{"formula": "WMo3S8", "sg": "Imm2", "xc": "PBEsol", "theoretical direct band gap [eV]": 1.492}
{"formula": "BaSrNF", "sg": "R3m", "xc": "PBEsol", "lattice parameter along the a axis [angstrom]": 3.836, "length of lattice vector c [angstrom]": 19.39, "crystallographic density D_x [g/cm³]": 5.202, "avg. NN distance r_NN [angstrom]": 2.646}
{"formula": "cubic perovskite strontium cobaltite", "case": "+1% biaxial strain in the (001) plane", "xc": "revPBE", "magnetic moment [μB per atom]": 0.50, "experimental value": "unstrained SrCoO3 (cubic perovskite, Pm-3m): saturation moment per atom = 0.5 μB"}
{"formula": "rocksalt indium phosphide", "sg": "Fm-3m", "xc": "r²SCAN", "incompressibility [GPa]": 85, "experimental value": "bulk modulus = 130 GPa (6-coordinate, high-pressure phase)"}